DFT results

When orthorhombic PtSi (uniaxial [001] strain of +2%, laterally clamped) is calculated with hybrid DFT (HSE06), the computed band gap is 0.0 eV. In experiments on unstrained PtSi (B31, Pnma), the band gap is 0 eV (a metal, no gap).
We ran DFT (r2SCAN) on Au<sub>2</sub>PdCuIn<sub>2</sub> (space group C2) (remark: without LO-TO splitting) and found that its highest zone-center phonon frequency is 230 cm⁻¹.
When Ba<sub>2</sub>CrVSO<sub>5</sub> (space group I4mm) (constrained to the Ba<sub>2</sub>CrNbSO<sub>5</sub> lattice) is calculated with LAK, the net magnetic moment is 0.3 μB per atom.
We ran PET-MAD-S 1.6 (machine-learned potential) on Cs<sub>2</sub>LiWF<sub>6</sub> (space group Fm-3m) and found that its elastic constant C11 is -13.37 GPa, its elastic constant C12 is 77.33 GPa and its elastic constant C44 is 14.28 GPa.
When MgBe<sub>2</sub>Zn<sub>2</sub>S<sub>5</sub> (space group R3m) is calculated with DFT (PBEsol) (remark: doubtful), the mean electron effective mass is 0.43 electron masses.
We ran DFT (PBEsol) on LaHfPd2Ga2 (space group P-3m1) and found that its bulk modulus is 105 GPa.
We ran DFT-LDA on InAl2P3 (space group Imm2) (on the lattice of InAl2As3) and found that its hole mass (harmonic mean over directions) is 0.256 m_e.
We ran hybrid DFT (HSE06) on HfPd2O6 (space group P-31m) and found that its computed band gap is 2.6 eV.
When LiK<sub>2</sub>AgO<sub>2</sub> (space group I4/mmm) is calculated with r2SCAN+D3(BJ), the formation energy is -1.2 eV per atom.
When Ba<sub>2</sub>LuO<sub>3</sub>Cl (space group P4/nmm) is calculated with DFT (r2SCAN), the volume is 20 Å³ per atom.
We ran SevenNet-l3i5 (machine-learned potential) on ScAlSi (space group I41md) and found that its lowest optical phonon at the zone centre (negative if imaginary) is 55.44 cm⁻¹.
We ran rev-vdW-DF2 on WC-type NbN (space group P-6m2) and found that its density of states within about 0.4 eV of the Fermi level is 0.158 states/eV per atom.
When SrCdIn (space group C2/m) is calculated with DFT-LDA, the density of states within about 0.2 eV of the Fermi level is 0.476 states/eV per atom.
When Cs3KAu4 (space group Pm-3m) (on the lattice of Cs3RbAu4) is calculated with B3PW91, the computed smallest direct gap is 2.745 eV.
We ran BEEF-vdW on BaRhCu2 (space group R-3m) and found that its formation energy is -0.1 eV per atom.
When 8H-SiC (uniaxial strain ε = -3% along [1-100]) is calculated with DFT (PBEsol) (remark: without LO-TO splitting), the highest zone-center phonon frequency is 956 cm⁻¹. Experimentally, unstrained SiC (3-layer polytype, F-43m) has a highest zone-centre phonon of 795 cm⁻¹ (Raman).